First-principles data

HfO4Si (P-4m2) / PET-MAD-S 1.6 (machine-learned potential) / V/N 10.5 Å^3/atom; vs experimental value: HfO4Si (I41/amd): volume = 10.73 Å³/atom (diffraction)
AsIZn2 (P-6m2), pressure: 0.5 GPa / rVV10 / V/N 23.5 Å^3/atom
MoN2Ta (P63/mmc) / PBEsol / V/N 10.2 Å^3/atom
BiCu2S4Sb (P21/m) / SevenNet-0+D3(BJ) (machine-learned potential) / V/N 20.5 Å^3/atom